- HfNi₂Sb (P6₃/mmc), Nb at the Hf position, with 25% niobium: DFT (r2SCAN) length of lattice vector a 4.164 Å, cell parameter along the c axis 8.176 Å, ⟨dNN⟩ (dopant site, 14-fold coordination) 2.884 Å, per-atom volume change ΔV/V0 -1.057 %
- GaAl₂As₃ (Imm2): PET-OMAD-S (machine-learned potential) volume 22.9 A^3/atom
- Sn4SiGe3 (Pm), neutral Ge vacancy (site 3 of 3), 32-atom cell: DFT (r2SCAN) mean density of states in a window of roughly ±0.4 eV centred on EF 0.238 states/eV per atom
- AlNbAs₂Br₂ (Pm): PBE+D3(BJ) volume 23.7 A^3/atom
- ordered Hf₀.₅Zr₀.₅N (100) surface (Pmmn), 4.7 Å thick: DFT (PBE) workfunction 3.61 eV
- ordered Hf₀.₅Zr₀.₅S₂ (P2/m), freestanding sheet, 2-layer-thick film: PBE+D3(BJ) calculated min. direct gap 1.034 eV
- Be₃ZnO₄ (110) surface (Amm2), 3.9 Å thick: DFT (PBE) calculated bandgap energy 3.62 eV
- rock-salt LiCl (Fm-3m), Mg substituting for Li, 1 in 16: DFT (PBE) (remark: doubtful: it includes the strain energy of another functional's geometry) substitution energy 3.18 eV
- A-type Lu₂O₃: DFT (PBE) volume 12.7 A^3/atom; vs experimental value: Lu2O3 (I213): volume = 13.94 Å³/atom (diffraction)
- PbSnTe2 (R-3m), neutral Te-on-Pb antisite, 28-atom cell: DFT (PBEsol) calculated HOMO-LUMO energy gap ΔEHL 0.000 eV
- GaAs (I4̄m2), neutral As monovacancy, in-plane strain: -3% biaxial, plane: (001), cell size: 32 atoms, μ_As at the As-rich limit: DFT (PBEsol) (remark: doubtful) formation enthalpy 2.36 eV
- ordered Sc₀.₅Ga₀.₅N (112̄0) surface (P3m1), 5.1 Å thick: DFT (PBEsol) valence band maximum below the vacuum level 4.21 eV
- InSbTe₃ (R3m), freestanding sheet, 3-layer-thick film: RPBE+D3 (remark: doubtful) mean density of states in a window of roughly ±0.2 eV centred on EF 0.141 states/eV per atom
- Ge2MnTe4 (R3m), sheet, 2 layers: rev-vdW-DF2 mean density of states in a window of roughly ±0.2 eV centred on EF 0.474 states/eV per atom, degree of spin polarisation around EF 10.68 %, largest single-site spin moment (m_max) 3.243 Bohr magnetons
- In₃GaSe₃S (P3m1): r2SCAN+D3(BJ) length of lattice vector a 3.914 Å, cell parameter along the c axis 16.57 Å
- CeSi (010) surface (Pnma), 3.8 Å thick: DFT (PBEsol) workfunction 2.83 eV
- Au₃Cu₂BiIn₂Sn (P3m1): DFT (PBE) mean density of states in a window of roughly ±0.4 eV centred on EF 0.359 states/eV per atom
- BaSrTe4O12 (Amm2): DFT (PBEsol) (remark: doubtful: the cell and its end members may not have kept one structure) ΔH_mix relative to BaTe₂O₆ (Cmcm) and SrTe₂O₆ (Cmcm) 1.056 meV per atom
- V₂MnCo (110) surface (P4/mmm), 8.1 Å thick: DFT (PBEsol) workfunction 4.72 eV
- Bi₂O₂S (101) surface (I4/mmm), 3.6 Å thick: MACE-MPA-0 (machine-learned potential) surface energy per unit area 0.31 J m-2
- In₂Ga₃Al₂As₇ (P1), neutral As monovacancy (next to 3 Al and 1 In), 28-atom simulation cell: DFT (PBEsol) (remark: doubtful) total spin magnetic moment of the cell 0.093 Bohr magnetons, largest single-site spin moment (m_max) 0.008 Bohr magnetons
- orthorhombic GeSe: rev-vdW-DF2 length of lattice vector a 11.00 Å, lattice parameter b 3.891 Å, cell parameter along the c axis 4.381 Å, D_calc 5.370 g/cm³, nearest-neighbor distance averaged over all atoms 2.589 Å, average spacing between neighboring layers 5.500 Å; vs experimental value: a = 10.818, b = 3.833, c = 4.388 Å (powder XRD, on the paper's own axes), density = 5.52 g/cm³ (orthorhombic)
- In3Ga3AlBN8 (Cm): DFT-LDA (remark: doubtful: it includes the strain energy of another functional's geometry) ΔEf -0.53 eV per atom
- Ni₃Sn₃Bi (010) surface (Cm), 10.2 Å thick: DFT (PBEsol) surface energy per unit area 1.09 J m-2
- Ga₅InN₆ (R3), Zn at the Ga position (site 2 of 3), with 20% zinc: WC (remark: doubtful) total spin magnetic moment of the cell 0.000 Bohr magnetons, largest single-site spin moment (m_max) 0.000 Bohr magnetons
- PbBr₂ (P6₃mc), neutral Pb monovacancy, 24-atom simulation cell, Br-rich chemical potentials: rev-vdW-DF2 formation enthalpy 0.72 eV
- Ga₄PAsSb₂ (010) surface (Cm), 4.1 Å thick: HSE06@PBE electron affinity 3.50 eV
- Hf₄CN₃ (Pm3̄m): DFT (PBE) mean density of states in a window of roughly ±0.4 eV centred on EF 0.263 states/eV per atom, arithmetic mean of the Voigt and Reuss shear moduli 170.1 GPa, isotropic Young's modulus in the Voigt–Reuss–Hill (VRH) scheme 418.4 GPa, ΔH_mix relative to HfN (Fm3̄m) and HfC (Fm3̄m) -48.34 meV per atom, ν_VRH 0.230, polycrystalline longitudinal elastic wave velocity vl 6.032 km s⁻¹
- TaVO₄ (Cmmm): DFT (r2SCAN) mean density of states in a window of roughly ±0.4 eV centred on EF 0.365 states/eV per atom, degree of spin polarisation around EF 93.44 %, largest single-site spin moment (m_max) 1.479 Bohr magnetons
- L12 PdAu3 (Pm-3m): EAM (force field) bulk elastic modulus 174 GPa
- Cd2Hg2S3Se (P3m1), (11-20) surface, 6.4 Å film: DFT (PBEsol) (remark: doubtful: it includes the strain energy of another functional's geometry) surface energy per unit area 0.36 J m-2
- NiGa2S4 (C2/m), neutral S vacancy (4-fold site), 28-atom cell: r2SCAN+rVV10 (remark: doubtful) total spin magnetic moment of the cell 0.001 Bohr magnetons, largest single-site spin moment (m_max) 1.338 Bohr magnetons